compound & space group & case & functional & remark & result & experiment \\
\hline
InGa4P3Sb2 & R3m & - & PBEsol & - & ΔH_f -0.2 eV/atom & - \\
AsSeI & P21/m & - & LDA & - & V/N 28 Å³ per atom & AsSeI (P21/c): volume 30.09 Å³/atom (diffraction) \\
Sr7MgSi4 & P-43m & - & PBEsol & - & ω_max(Γ) of the simulation cell 235.3 1/cm & - \\
HfTa2WC4 & Pmm2 & - & PET-OMAD-S (machine-learned potential) & - & ΔH_f -0.6 eV/atom & - \\
PbGeSi3 & R3m & - & vdW-DF3-opt1 & doubtful: it includes the strain energy of another functional's geometry & ΔH_f 0.3 eV/atom & - \\
Ru3Al2Si & P4/mmm & same cell size and shape as Co3Al2Si & BEEF-vdW & - & near-Fermi-level density of states (DOS, window half-width ≈ 0.2 eV) 0.493 states/eV per atom & - \\
Cd3Hg2Se5 & R3m & +1% biaxial strain in the (10-10) plane & Stillinger-Weber (force field) & - & E_strain 1.657 meV per atom; ⟨σ_∥⟩ (tension positive) 0.944 GPa & - \\
MgAuZn2Se4 & I-42m & - & r2SCAN+SOC & - & V/N 24 Å³ per atom & - \\
Au3Al & P4/mmm & - & PBEsol & - & ΔH_f -0.2 eV/atom & - \\
ZrP2O6F2 & P-3m1 & - & TASK & doubtful & hole effective mass (harmonic mean over directions) 2.333 m_0 & - \\
TiMo2Al9 & Fmmm & - & vdW-DF2 & - & computed E_gap 0.0 eV & - \\
NaS & P-1 & - & r2SCANh & - & computed E_gap 2.8 eV & - \\
Sn2TeSe4S2 & C2 & - & HSE06+D3(BJ) & - & compression modulus 38 GPa & - \\
HfTiNbSn & P4mm & - & PBEsol & without LO-TO splitting & highest optical phonon frequency at Γ 248 1/cm & - \\
Ti2Ta & Cmcm & - & LDA & - & near-Fermi-level density of states (DOS, window half-width ≈ 0.2 eV) 1.348 states/eV per atom & - \\
TaTi5C3N3 & P4mm & - & r2SCAN+SOC & - & near-Fermi-level density of states (DOS, window half-width ≈ 0.4 eV) 0.321 states/eV per atom & - \\